Within PBEsol, GdTe<sub>2</sub> in P4/nmm, No. 129 (uniaxial strain ε = +2% along [001]) (remark: doubtful) is found to have a density of states within about 0.2 eV of the Fermi level of 0.974 states/eV per atom.
Al4Se3S2 in C2/m (on the lattice of In4Se3S2) was studied in r2SCAN, where its density of states within about 0.2 eV of the Fermi level equals 0.272 states/eV per atom.
RhTeBr in C2/m, No. 12 was studied in rev-vdW-DF2, where its hole mass (harmonic mean over directions) equals 0.766 m_e.
Within r2SCAN, Nb2WMo4 in Fmm2 (at 6 GPa) is found to have a lattice constant a of 3.166 Å, a lattice constant b of 4.488 Å, a lattice constant c of 31.35 Å, a density of 11.23 g/cm³, a mean distance to the nearest neighbour of 2.719 Å and a shortest distance from W to its first shell of neighbours of 2.705 Å.
Sr<sub>2</sub>MgAl<sub>3</sub> in Cm, No. 8 was studied in r2SCAN, where its mean distance from the Al site to its 10 nearest neighbours equals 3.238 Å.
Within PBEsol, TiTaFeCo in F-43m (-3% biaxial strain in the (001) plane, other dimensions held) is found to have a density of states within about 0.2 eV of the Fermi level of 0.985 states/eV per atom, a mean Fermi velocity of 3.029 10⁵ m/s, a spin polarisation near the Fermi level of 19.36 %, a largest spin moment on one atom of 0.858 μB, a magnetocrystalline anisotropy (positive for an easy axis) of -0.032 meV/atom and a magnetocrystalline anisotropy per volume (positive for an easy axis) of -0.407 MJ/m³.
Within PET-OMAD-S (machine-learned potential), In6GaP4As3 in R3m is found to have an elastic constant C44 of 25.85 GPa, a Poisson's ratio (Hill average) of 0.292, a Vickers hardness (empirical estimate) of 4.498 GPa, a longitudinal speed of sound in a polycrystal of 4.465 km/s, a transverse speed of sound in a polycrystal of 2.421 km/s and an elastic Debye temperature of 272.0 K.
FeNi<sub>5</sub> in Cmmm, No. 65 was studied in r²SCAN+rVV10, where its density of states within about 0.2 eV of the Fermi level equals 0.696 states/eV per atom, its spin polarisation near the Fermi level equals -58.10 % and its largest spin moment on one atom equals 3.088 μB.
Within HSE06, PtIrCu<sub>2</sub>Al<sub>6</sub> in P3m1, No. 156 is found to have a density of states within about 0.2 eV of the Fermi level of 0.175 states/eV per atom.
PdAu2In in P3m1 was studied in LDA, where its density of states within about 0.2 eV of the Fermi level equals 0.380 states/eV per atom and its mean Fermi velocity equals 7.259 10⁵ m/s.
Within MS1, CrTe<sub>3</sub> in P2<sub>1</sub>/m, No. 11 is found to have a density of states within about 0.2 eV of the Fermi level of 0.406 states/eV per atom, a spin polarisation near the Fermi level of 8.75 % and a largest spin moment on one atom of 2.548 μB.
HfZrSn2S8 in C2/m (+2.4% biaxial strain in the (001) plane) was studied in r2SCAN, where its mean electron mass equals 0.22 m_e.
Within GAM, MgLa<sub>2</sub>SiO<sub>6</sub> in R-3, No. 148 is found to have an energy of formation of -2.74 eV/atom.
H<sub>2</sub>Zn<sub>2</sub>O<sub>3</sub> in P-3m1, No. 164 was studied in GW (G0W0 from r²SCAN), where its theoretical band gap equals 3.69 eV.
EuSrTi<sub>2</sub>O<sub>6</sub> in I-42m, No. 121 (pressurized to 4 GPa) was studied in PBEsol, where its volume equals 11.4 Å³/atom.
LaB<sub>6</sub> in Pm-3m, No. 221 was studied in MS0, where its energy of formation equals -0.56 eV/atom. In the lab, it shows a formation enthalpy of -400 kJ/mol, or -0.592 eV/atom (cubic hexaboride).
W2IrCo2Si4 in P3m1 was studied in SCAN, where its density of states within about 0.2 eV of the Fermi level equals 0.588 states/eV per atom.
W<sub>2</sub>Ir<sub>4</sub>CuNi in P4/nmm, No. 129 was studied in PBEsol, where its theoretical band gap equals 0.00 eV.
PbSi<sub>4</sub>C<sub>5</sub> in Cm, No. 8 was studied in GFN1-xTB (tight binding), where its lowest optical phonon at the zone centre (negative if imaginary) equals 113.8 cm⁻¹.
Within PET-MAD-S 1.6+D3(BJ) (machine-learned potential), ZrTeFI in P1, No. 1 is found to have a volume of 25.1 Å³/atom.
HgBeP in P63/mmc (on the lattice of NaBeP) was studied in r2SCAN, where its density of states within about 0.2 eV of the Fermi level equals 0.278 states/eV per atom.
WN in Pnma, No. 62 was studied in PBEsol, where its volume equals 10.0 Å³/atom. In experiments on WN (P-6m2), the volume is 10.23 Å³/atom (diffraction).
Sc<sub>4</sub>PSeS<sub>2</sub> in P2/m, No. 10 ((100) in-plane biaxial strain of -2%) was studied in PBEsol, where its theoretical band gap equals 0.00 eV.
Within r2SCAN, AuInO<sub>2</sub> in R-3m, No. 166 (remark: without LO-TO splitting) is found to have a top optical phonon of 644 cm-1.
NiIr<sub>2</sub>Si<sub>2</sub> in P-3m1, No. 164 (constrained to the RuIr<sub>2</sub>Si<sub>2</sub> lattice) was studied in PET-OMat-S (machine-learned potential), where its shear modulus (Hill average) equals 58.57 GPa, its Young's modulus (Hill average) equals 157.9 GPa, its elastic constant C11 equals 265.9 GPa, its elastic constant C12 equals 157.1 GPa, its elastic constant C13 equals 108.1 GPa and its elastic constant C33 equals 279.6 GPa.
AgInSn in C2/m (+2% uniaxial strain along [001]) was studied in r2SCAN, where its lattice constant a equals 7.838 Å, its lattice constant b equals 4.508 Å, its lattice constant c equals 8.879 Å, its density equals 7.595 g/cm³, its mean distance to the nearest neighbour equals 2.833 Å and its shortest distance from Ag to its first shell of neighbours equals 2.799 Å.
Within rMS-RPBEl, In<sub>5</sub>GaSb<sub>6</sub> in C222, No. 21 ((010) in-plane biaxial strain of +3%, no out-of-plane cell relaxation) is found to have an energy relative to the unstrained cell of 16.35 meV/atom and a mean in-plane stress, positive in tension of 2.349 GPa.
CoNiCu in P3m1, No. 156 was studied in PBEsol+DMFT, where its largest lasting moment of a d shell in the paramagnet equals 0.922 μB, its largest instantaneous moment of a d shell equals 1.631 μB and its mass enhancement of the quasiparticles equals 2.326.
Sc<sub>2</sub>Ta<sub>2</sub>BC<sub>2</sub> in P1, No. 1 (constrained to the Sc<sub>2</sub>Mo<sub>2</sub>BC<sub>2</sub> lattice) was studied in HSE03, where its density of states within about 0.4 eV of the Fermi level equals 0.349 states/eV per atom.
Within HSE03, W<sub>3</sub>Ag<sub>2</sub>Ni in P4/mmm, No. 123 (constrained to the W<sub>3</sub>Ir<sub>2</sub>Ni lattice) is found to have a bulk modulus of 300 GPa.
Within r2SCAN, CrNi in Pm-3m, No. 221 is found to have a net moment of 0.00 μB/atom.
FeAg<sub>2</sub>CuO<sub>4</sub> in P2/m, No. 10 was studied in PBEsol, where its net moment equals 0.14 μB/atom.